CrNb₅O₄(001) slab (P4/mmm), spin polarization neglected | DFT-r2SCAN | work function 3.35 eV
iridium monosilicide (IrSi) (P2₁3), (110)-oriented surface | DFT-r2SCAN | work function 4.98 eV [expt.: IrSi (Pnma): work function 5.08 eV (photoemission in UHV)]
Ti₆CN₃(201̄) slab (P2₁/m) | DFT-r2SCAN | work function 4.08 eV
Fe₇Si(111) slab (Pm3̄) | DFT-r2SCAN | work function 3.92 eV
Cu₂AuSn(100) slab (Pmmn) | DFT-r2SCAN | work function 4.45 eV
Cu₅In₃(100) slab (Pmm2) | DFT-r2SCAN | work function 4.27 eV
ZrIr₂Pt(212) slab (P4/mmm) | DFT-r2SCAN | work function 4.52 eV
TiW₇(111) slab (P4/mmm) | DFT-r2SCAN | work function 4.15 eV
Nb₆NiCu(210) slab (Pm3̄) | DFT-r2SCAN | work function 4.07 eV
HfTi₂(112̄2) slab (P6/mmm) | DFT-r2SCAN | work function 3.80 eV
Mn₅Ge₃C(112̄0) slab (P6₃/mcm) | DFT-r2SCAN | work function 4.59 eV
CoNiAs(120) slab (Amm2) | DFT-r2SCAN | work function 4.62 eV
MnCo₂Ga₅(112̄3) slab (R3̄m) | DFT-r2SCAN | work function 4.47 eV
Sm₄AsS₃(311̄) slab (C2/m) | DFT-r2SCAN | work function 2.46 eV
Nb₂WCoB₃(001) slab (Cmcm) | DFT-r2SCAN | work function 4.22 eV
Ta₃N₄(110) slab (I4̄3d) | DFT-r2SCAN | work function 3.73 eV
Ca₄MgPdSi₂(321) slab (I4/mcm) | DFT-PBEsol | work function 3.23 eV
NbV₅Au₂(112) slab (P4̄m2) | DFT-r2SCAN | work function 4.07 eV
TiMnSi(112) slab (Pnma) | DFT-r2SCAN | work function 4.33 eV
Ti4O4N (I4/m), (001) surface | DFT-r2SCAN | work function 2.55 eV
YFe(101) slab (Pnma), spin polarization neglected | DFT-PBEsol | work function 2.87 eV
Sr₂CoPd₆(331) slab (Fm3̄m) | DFT-r2SCAN | work function 3.67 eV
LuCr₂Zn₄(101) slab (I4/mmm) | DFT-r2SCAN | work function 3.73 eV
Ti2NbV (Fm-3m), (210) surface | DFT-r2SCAN | work function 3.77 eV